ordered CuIn₀.₅Ga₀.₅SeS (Fmm2) (under uniaxial strain of -2.25% in the [010] direction) was studied in SevenNet-0 (machine-learned potential) (remark: without LO-TO splitting), where its highest Γ-point phonon frequency equals 283 1/cm.

Ti4AgSiN2 (P-6m2) was studied in HSE06, where its mean density of states in a window of roughly ±0.2 eV centred on EF equals 0.318 states/eV per atom, its polycrystalline shear modulus in the Voigt-Reuss-Hill approximation equals 87.84 GPa, its E_Hill equals 225.4 GPa, its elastic modulus C11 equals 314.2 GPa, its elastic modulus C12 equals 106.9 GPa and its elastic modulus C13 equals 100.3 GPa.

the tantalum molybdenum nitride Ta₂MoN₃ (R32) (under uniaxial strain of -1% in the [0001] direction) was studied in vdW-DF3-opt1, where its mean density of states in a window of roughly ±0.2 eV centred on EF equals 0.385 states/eV per atom, its energy relative to the unstrained structure equals 2.283 meV atom⁻¹ and its axial stress under uniaxial loading (tensile positive) equals -6.786 GPa.

Within TM, SrPt3Tl2 (P6/mmm) is found to have a cell volume per atom of 21 Å³/atom.

SrMg₂InSn intermetallic (I4mm) ([110], [001] shear strain component = +5.4%) was studied in r2SCAN, where its frequency of the lowest Γ-point optical mode (negative values denote imaginary frequencies) equals 72.84 1/cm.

Within PET-OMat-S (machine-learned potential), AlB7N8 (P3m1) (-1% biaxial strain in the (0001) plane) is found to have a cell volume per atom of 6 Å³/atom.

the barium phosphide BaP₃ (C2/m) (+2% equibiaxial strain in (100)) was studied in PBEsol, where its cell volume per atom equals 24 Å³/atom.

Within LDA, NbVAg₈ intermetallic (Cmmm) (remark: doubtful: it includes the strain energy of another functional's geometry) is found to have a formation enthalpy of 0.2 eV atom⁻¹.

Within LDA, Ag2 Ge1 La1 Si1 (I4mm) is found to have a cell volume per atom of 19 Å³/atom.

Cu1 F6 Ge1 (P1̄) was studied in r2SCAN+rVV10, where its net magnetization equals 0.1 μB/atom.

Within PBEsol, ordered Cd₀.₇₅Zn₀.₂₅Se (Cm) is found to have a directional harmonic mean hole mass ⟨1/mh*⟩⁻¹ of 0.192 m_0, a polycrystalline shear modulus in the Voigt-Reuss-Hill approximation of 17.15 GPa, an E_Hill of 46.53 GPa, a Poisson's ratio νH in the Hill approximation of 0.356, an aggregate compressional wave velocity VP of 3.703 km/s and an isotropic aggregate VS of 1.749 km/s.

Within r2SCAN, the calcium tin sulfide Ca₂SnS₃ (P3̄m1) is found to have a directional harmonic mean hole mass ⟨1/mh*⟩⁻¹ of 0.463 m_0.

Within PBEsol, Ta5Mn (P4/mmm) is found to have a cell volume per atom of 16 Å³/atom.

Within HSE06, HgGa4P4Se (R3m) is found to have a formation enthalpy of -0.5 eV atom⁻¹.

Al4 Bi1 N1 P2 (P4̄m2) was studied in PET-MAD-S 1.6 (machine-learned potential), where its formation enthalpy equals -0.4 eV atom⁻¹.

ordered MgBiAs₀.₅P₀.₅ (C2) was studied in SCAN+rVV10 (remark: doubtful: the cell and its end members may not have kept one structure), where its formation energy referenced to the C2 phases of Mg₂AsP₃ and Mg₂Bi₃As equals 46.87 meV atom⁻¹.

CaAgCuSi2 (I-4m2) was studied in LDA, where its cell volume per atom equals 17 Å³/atom.

Within PBEsol+DMFT, L21 NbNi₂Sn is found to have a theoretical band-gap energy of 0.0 eV. As measured, it has a band gap of 0 eV (a metal, no gap).

Ge1 Hf1 O8 Si2 (Cmmm) was studied in PBEsol, where its B0 equals 256 GPa.

ordered Cd₀.₅Hg₀.₅Se (I4̄2d) was studied in r2SCAN, where its cell volume per atom equals 29 Å³/atom.

Ti₅Cu intermetallic (Cmmm) was studied in r2SCAN, where its mean density of states in a window of roughly ±0.2 eV centred on EF equals 1.366 states/eV per atom.

ordered Mg₀.₅Hg₀.₅S (I4₁/amd) (at the lattice parameters of MgCdS₂) was studied in HSE06, where its theoretical band-gap energy equals 0.0 eV.

Within r2SCAN, Y₂PtZn intermetallic (Amm2) is found to have a ρ(300 K) of 41 uOhm cm.

La1 N1 O2 Y2 (P3̄m1) was studied in PBEsol, where its elastic modulus C44 equals 115.8 GPa, its Drude ħω_p (rms average over x, y and z) equals 4.139 eV, its intraband plasma energy for polarisation parallel to the basal plane equals 4.204 eV, its Drude plasma energy ħω_p along the c axis equals 4.005 eV, its (ρλ)_avg over directions equals 19.32 10⁻¹⁶ Ω m² and its resistivity–mean free path product in the basal plane equals 18.43 10⁻¹⁶ Ω m².

B1 gallium nitride was studied in r2SCAN, where its volumetric mass density equals 7.376 g/cm^3, its avg. NN distance rNN equals 2.112 Å, its a equals 4.225 Å and its avg. distance from Ga to its 6 NNs equals 2.112 Å. In experiments on GaN (zincblende, wurtzite), the density is 6.1 g/cm³ (300 K).

ordered AlP₀.₇₅As₀.₂₅ (P4̄m2) (biaxially strained by +2% in the (001) plane, cell otherwise fixed) was studied in MACE-MPA-0 (machine-learned potential) (remark: without LO-TO splitting), where its highest Γ-point phonon frequency equals 430 1/cm.

Ru₃Pt intermetallic (Pm3̄m) was studied in PBEsol+DMFT, where its largest long-lived d-shell local moment in the paramagnetic state equals 0.145 μB, its instantaneous d-shell moment (maximum over sites) equals 1.594 μB and its quasiparticle mass enhancement factor m*/mb equals 1.218.

the molybdenum tantalum nitride MoTaN (P4/nmm) was studied in WC, where its mean density of states in a window of roughly ±0.2 eV centred on EF equals 0.562 states/eV per atom.

Within PET-OMAD-S (machine-learned potential), Cs2RbTlCl4 (I4/mmm) (+2% uniaxial strain along [001]) is found to have a frequency of the lowest Γ-point optical mode (negative values denote imaginary frequencies) of -55.07 1/cm.

γ-TaNO was studied in HSE06, where its theoretical band-gap energy equals 3.4 eV. In experiments on it, the band gap is 2.03 eV (powder, optical).

Within PBEsol+D3, the cesium sodium gold oxide Cs₂NaAuO (P4/mmm) is found to have a formation enthalpy of -0.8 eV atom⁻¹.

Y₂PdAg intermetallic (P4/mmm) was studied in BEEF-vdW, where its cell volume per atom equals 23 Å³/atom.